With DFT (PBEsol), we obtain for Sn3SiO8 in Immm, no. 71 (Imm2 ordering) a lattice constant a of 6.157 Å, a lattice constant b of 6.564 Å, a lattice constant c of 6.552 Å, a density of 6.424 g/cm³ and a mean distance to the nearest neighbour of 1.906 Å.

Calculations on SrBiO2I in Cmcm with DFT (PBEsol) yield a lattice constant a of 5.850 Å, a lattice constant b of 13.40 Å, a lattice constant c of 5.737 Å, a density of 6.728 g/cm³, a mean distance to the nearest neighbour of 2.528 Å and a shortest distance from Sr to its first shell of neighbours of 2.466 Å. In experiments on it, a = 5.872, b = 13.534, c = 5.736 Å (diffraction, on the paper's own axes).

With DFT (PBEsol), we obtain for Al8NAs4Sb3 in P3m1, no. 156 a lattice constant a of 4.035 Å, a lattice constant c of 26.65 Å, a density of 3.955 g/cm³, a mean distance to the nearest neighbour of 2.411 Å, a shortest distance from Al to its first shell of neighbours of 1.856 Å and a longest distance from Al to its first shell of neighbours of 2.678 Å.

With PBE+D3(BJ), we obtain for CuAsBr4 in C2/m (at 0.5 GPa) a lattice constant a of 12.28 Å, a lattice constant b of 3.749 Å, a lattice constant c of 6.661 Å, a density of 5.009 g/cm³, a mean distance to the nearest neighbour of 2.633 Å and a shortest distance from Br to its first shell of neighbours of 2.597 Å.

With DFT (PBEsol), we obtain for GeSi3 in P3m1, no. 156 a lattice constant a of 3.861 Å, a lattice constant c of 6.381 Å, a density of 3.162 g/cm³ and a mean distance to the nearest neighbour of 2.366 Å.

With DFT (PBEsol), we obtain for CuNiMn2Sb2 in R3m, no. 160 (+1.6% uniaxial strain parallel to [0001]) a lattice constant a of 4.159 Å, a lattice constant c of 20.81 Å, a density of 7.602 g/cm³, a mean distance to the nearest neighbour of 2.541 Å, a shortest distance from Sb to its first shell of neighbours of 2.539 Å and a longest distance from Sb to its first shell of neighbours of 2.942 Å.

With DFT (PBE), we obtain for SnPtCuAg in F-43m, no. 216 a lattice constant a of 6.458 Å, a density of 11.97 g/cm³ and a mean distance to the nearest neighbour of 2.796 Å.

Calculations on MnFe2Pt4Ni5 in Pmm2 (-1.5% uniaxial strain along [100]) with DFT (PBEsol) yield a lattice constant a of 3.609 Å, a lattice constant b of 3.705 Å, a lattice constant c of 11.12 Å, a density of 13.86 g/cm³, a mean distance to the nearest neighbour of 2.526 Å and a shortest distance from Ni to its first shell of neighbours of 2.429 Å.

Calculations on Re2ZrHfSi2 in Amm2, no. 38 (-0.75% uniaxial strain parallel to [100]) with DFT (PBE) yield a lattice constant a of 6.784 Å, a lattice constant b of 12.12 Å, a lattice constant c of 6.994 Å, a density of 12.10 g/cm³, a mean distance to the nearest neighbour of 2.590 Å and a shortest distance from Zr to its first shell of neighbours of 2.719 Å.

With DFT (PBE), we obtain for CrFeNi2 in Pmmm a lattice constant a of 2.514 Å, a lattice constant b of 3.636 Å, a lattice constant c of 4.966 Å, a density of 8.241 g/cm³, a mean distance to the nearest neighbour of 2.479 Å and a shortest distance from Ni to its first shell of neighbours of 2.476 Å.

Calculations on ZrHf3O8 in P4/mmm, no. 123 with DFT (PBE) yield a lattice constant a of 3.608 Å, a lattice constant c of 10.20 Å, a density of 9.435 g/cm³ and a mean distance to the nearest neighbour of 2.208 Å.

With DFT (PBEsol), we obtain for Ni2AsSb in P-6m2 (at 4 GPa) a lattice constant a of 3.729 Å, a lattice constant c of 4.981 Å, a density of 8.697 g/cm³, a mean distance to the nearest neighbour of 2.434 Å, a shortest distance from Ni to its first shell of neighbours of 2.381 Å and a longest distance from Ni to its first shell of neighbours of 2.600 Å.

With r2SCAN meta-GGA, we obtain for SnCu2Ag in Pm, no. 6 (+3.6% uniaxial strain parallel to [001]) a lattice constant a of 4.790 Å, a lattice constant b of 4.353 Å, a lattice constant c of 6.124 Å, a density of 9.199 g/cm³, a mean distance to the nearest neighbour of 2.668 Å and a shortest distance from Cu to its first shell of neighbours of 2.611 Å.

Calculations on Cd2SSe in Cm with r2SCAN meta-GGA yield a lattice constant a of 15.71 Å, a lattice constant b of 4.254 Å, a lattice constant c of 10.12 Å, a density of 5.134 g/cm³ and a mean distance to the nearest neighbour of 2.577 Å.

Calculations on CrWB8 in C2/m, no. 12 (+2.4% equibiaxial strain in (010)) with DFT (PBEsol) yield a lattice constant a of 7.619 Å, a lattice constant b of 2.874 Å, a lattice constant c of 7.584 Å, a density of 6.517 g/cm³, a mean distance to the nearest neighbour of 1.874 Å and a shortest distance from B to its first shell of neighbours of 1.779 Å.

Calculations on PbHgTe2 in R3m with PBE+D3(BJ) yield a lattice constant a of 4.573 Å, a lattice constant c of 24.88 Å, a density of 7.329 g/cm³ and a mean distance to the nearest neighbour of 2.902 Å.